Calculated properties

## PdNiSn4 in P4/mmm, +0.75% uniaxial strain along [001]
SOGGA results
volume: 20.9 Å³/atom

## Ti4NO in I41md
DFT (PBEsol) results
volume: 12.0 Å³/atom

## Ca2Ga3MgNi4 in #115
DFT (r2SCAN) results
volume: 16.9 Å³/atom

## Hg3ZnSTeSe2 in Amm2
B1WC results
volume: 27.4 Å³/atom

## InNb2O6 in #12, at 8 GPa
DFT (r2SCAN) results
volume: 12.5 Å³/atom

## LuMoO4 in #15
DFT (PBEsol) results
volume: 11.6 Å³/atom

## nitrogen in #63, at 3 GPa
rev-vdW-DF2 results
volume: 15.1 Å³/atom

## lithium orthoantimonate in #12
optPBE-vdW results
volume: 9.8 Å³/atom
lab value: Li3SbO4 (P2/c): volume 9.49 Å³/atom (293 K, diffraction)

## Ag3As2O8Sc in #12, +0.8% biaxial strain in the (100) plane
DFT (r2SCAN) results
volume: 13.5 Å³/atom

## ruthenium tetroxide in #15, at 1 GPa
PET-OMat-S+D3(BJ) (machine-learned potential) results
volume: 14.7 Å³/atom

## AgAsSr in #187
DFT (r2SCAN) results
volume: 25.3 Å³/atom
lab value: AgAsSr (P63/mmc): volume 24.55 Å³/atom (diffraction)

## GaPt2Pu2 in #127
DFT (PBEsol) results
remark: not the ground state
volume: 20.5 Å³/atom